Simulation summary

NaNbO3 (Amm2), -3% axial strain in the [010] direction
functional: DFT (PBEsol)
CBM effective mass: 0.48 mₑ

C40 NbSi2, ε_biax = -1.2% in the (0001) plane
functional: r2SCAN meta-GGA
atomic volume: 14.2 Å³ per atom
measured: unstrained NbSi2 (P6222): volume 14.60 Å³/atom (diffraction)

Co4Hf4Si7 (I4/mmm)
functional: DFT (PBEsol)
atomic volume: 13.5 Å³ per atom

ordered Zr1.5Ti1.5CN2 (Cm)
functional: r2SCAN+rVV10
average DOS within approximately ±0.4 eV of the Fermi level: 0.331 states/eV per atom

FeNiSe2 (P-3m1)
functional: DFT (PBEsol)
unit-cell parameter a: 3.594 Å
lattice parameter c: 5.117 Å
density ρ: 7.907 g/cm3
average nearest-neighbor distance: 2.420 Å

MnP-type NiSi, ε_biax = -0.5% in the (001) plane
functional: DFT (PBEsol)
atomic volume: 11.8 Å³ per atom
measured: unstrained NiSi (Pnma): volume 12.15 Å³/atom (diffraction)

Fe3Mn (Pm-3m)
functional: DFT (PBEsol)
remark: doubtful
incompressibility: 319 GPa

Be2Cd4SeTe5 (Pmm2)
functional: DFT (PBEsol)
polycrystalline transverse sound velocity: 1.825 km/s
Debye temperature from elastic constants: 198.5 K

ordered Hf0.5Zr0.5SiO4 (I-4m2), -1.6% axial strain in the [100] direction
functional: HSE06@PBE
theoretical direct band gap: 7.505 eV

BiBr (C2/m), at the lattice parameters of BiI
functional: PET-OMAD-S+D3(BJ) (machine-learned potential)
remark: without LO-TO splitting
ω_max(Γ): 143 cm^-1

Ga2N3Y (Cm), pressure: 5 GPa
functional: DFT (PBEsol)
unit-cell parameter a: 12.06 Å
lattice parameter b: 3.353 Å
lattice parameter c: 7.934 Å
density ρ: 5.791 g/cm3
average nearest-neighbor distance: 1.968 Å
smallest first-neighbour distance of gallium: 1.885 Å

Ir2CoNi5Si8 (Pm), +1.5% biaxial strain in the (001) plane
functional: DFT (PBE)
atomic volume: 13.0 Å³ per atom

MoN3Nb2 (P-6m2), at the lattice parameters of W2MoN3
functional: DFT (PBE)
theoretical electronic band gap: 0.00 eV

In3O6Sc (R3)
functional: DFT (PBE)
formation energy: -2.04 eV/atom

AuNiSn8 (C222), ε_biax = +3% in the (001) plane
functional: MACE-MPA-0 (machine-learned potential)
atomic volume: 25.5 Å³ per atom

ordered Cd0.5Hg0.5S0.5Te0.5 (P3m1), ε_biax = +1.6% in the (0001) plane
functional: DFT (PBEsol)
atomic volume: 30.2 Å³ per atom

ordered W0.5Mo0.5O3 (P4cc), ε_biax = -1% in the (110) plane
functional: DFT (PBEsol)
unit-cell parameter a: 5.162 Å
lattice parameter c: 7.895 Å
density ρ: 5.932 g/cm3
average nearest-neighbor distance: 1.811 Å
smallest first-neighbour distance of oxygen: 1.715 Å
longest O–X distance (X = first-shell neighbor): 1.898 Å

MgCdS2 (R-3m)
functional: DFT (PBEsol)
CBM effective mass: 0.28 mₑ

ordered CaZr0.5Ti0.5O3 (I4/m)
functional: PBE+U
remark: doubtful
directionally averaged hole effective mass (harmonic mean): 0.784 mₑ

CuO5Zn4 (R3m)
functional: DFT (PBEsol)
net magnetization: 0.04 μB/atom

MgO3Zn2 (Cm), ε_biax = -2% in the (001) plane
functional: PET-OMat-S (machine-learned potential)
atomic volume: 12.1 Å³ per atom

CoPd3Si8 (Pmmm)
functional: DFT (PBEsol)
atomic volume: 14.9 Å³ per atom

HfNiSi4 (P2/c), at 12 GPa
functional: DFT (PBEsol)
unit-cell parameter a: 5.531 Å
lattice parameter b: 4.681 Å
lattice parameter c: 6.038 Å
density ρ: 7.463 g/cm3
average nearest-neighbor distance: 2.448 Å
smallest first-neighbour distance of nickel: 2.348 Å

CuPt-ordered GaP0.5As0.5
functional: PBE+SOC
theoretical direct band gap: 0.638 eV
measured: GaP0.5As0.5 (alloy, F-43m): smallest direct gap 2.04 eV (polycrystal, 1e+17 carriers per cm³, 300 K, electroreflectance)

ordered Sc0.5Ga0.5N (P-4m2)
functional: PBE0
theoretical direct band gap: 4.561 eV

Ba2O6PbZr (I4/m)
functional: r2SCAN meta-GGA
atomic volume: 15.3 Å³ per atom

Co3Mn (P4/mmm), ε_biax = +1% in the (001) plane
functional: DFT (PBE)
net magnetization: 2.12 μB/atom
measured: unstrained Co0.75Mn0.25 (alloy, Fm-3m): saturation moment per atom 0.5 μB (magnetisation)

WPF (P-6m2)
functional: DFT-LDA
formation energy: -0.56 eV/atom

As2S3, nanosheet
functional: PET-MAD-S 1.6 (machine-learned potential)
remark: doubtful: it relaxed to a cell whose proportions differ from the given one's by over 8%
lowest optical phonon frequency at Γ (imaginary shown as negative): 31.82 cm^-1

Au2Cs2N3PZr2 (Fmm2)
functional: PET-OMAD-S (machine-learned potential)
remark: without LO-TO splitting
ω_max(Γ): 739 cm^-1

Co5Ge3Ni3Si (P3m1), pressure: 12 GPa
functional: RPBE
average DOS within approximately ±0.4 eV of the Fermi level: 0.780 states/eV per atom
spin polarisation of the electronic states near the Fermi level: -5.11 %
max. atomic spin moment m_s: 0.270 μB

N4Nb2TaZr (P3m1)
functional: SevenNet-l3i5 (machine-learned potential)
incompressibility: 315 GPa